{"compound": "rutile germanium dioxide", "method": "GW (G₀W₀@PBE)", "calculated lowest direct band-gap energy E_dir [eV]": 3.613, "observed": "optical gap 5.35 eV (rutile, direct-allowed transition)"}
{"compound": "InAlP2", "space_group": "P3m1", "system": "+1.6% biaxial strain in the (0001) plane", "method": "GLLB-SC", "calculated lowest direct band-gap energy E_dir [eV]": 2.592, "observed": "Al0.5In0.5P (alloy, F-43m): smallest direct gap 2.61 eV (film, 6e+17 carriers per cm³, p-type cladding layer in laser structure, photoreflectance)"}
{"compound": "alpha-gallium nitride", "system": "biaxially strained by -0.8% in the (11-20) plane", "method": "HSE06@PBE", "calculated lowest direct band-gap energy E_dir [eV]": 3.269, "observed": "unstrained GaN (P63mc): band gap 3.3 eV (0 K, direct)"}
{"compound": "Al3AsSb2", "space_group": "P3m1", "system": "-1.5% uniaxial strain along [0001]", "method": "GW (G₀W₀@LDA)", "calculated lowest direct band-gap energy E_dir [eV]": 0.773}
{"compound": "GaBP2", "space_group": "P3m1", "system": "+2% biaxial strain in (0001), no Poisson relaxation", "method": "DFT (LDA)", "calculated lowest direct band-gap energy E_dir [eV]": 0.828}
{"compound": "alpha-aluminum hydride", "system": "at 6 GPa", "method": "HSE06@PBE", "calculated lowest direct band-gap energy E_dir [eV]": 4.400, "observed": "AlH3 (R-3c) at ambient pressure: optical gap 3.72 eV (powder, UV-vis diffuse reflectance absorption edge)"}
{"compound": "ordered Mg0.5Zn0.5O", "space_group": "P3m1", "system": "biaxially strained by +1.5% in the (0001) plane", "method": "DFT-PBE", "calculated lowest direct band-gap energy E_dir [eV]": 1.817, "observed": "Mg0.5Zn0.5O (alloy, P63mc): band gap 4.5 eV (film)"}
{"compound": "akimotoite (magnesium metasilicate)", "system": "at 9 GPa", "method": "GLLB-SC", "calculated lowest direct band-gap energy E_dir [eV]": 10.43, "observed": "MgSiO3 (enstatite, Pbca) at ambient pressure: band gap 8.8 eV (300 K, normal-incidence specular reflectance)"}
{"compound": "rhombohedral KNbO3", "space_group": "R3m", "system": "-1.5% biaxial strain in the (0001) plane", "method": "HSE06@PBE", "calculated lowest direct band-gap energy E_dir [eV]": 4.665}
{"compound": "PtZrGe", "space_group": "F-43m", "method": "DFT (LDA)", "calculated lowest direct band-gap energy E_dir [eV]": 1.857}
{"compound": "Ca2PI", "space_group": "R-3m", "system": "at 8 GPa", "method": "HSE06@PBE", "calculated lowest direct band-gap energy E_dir [eV]": 2.278}
{"compound": "AlBNP", "space_group": "P3m1", "method": "DFT-HSE06", "calculated lowest direct band-gap energy E_dir [eV]": 2.286}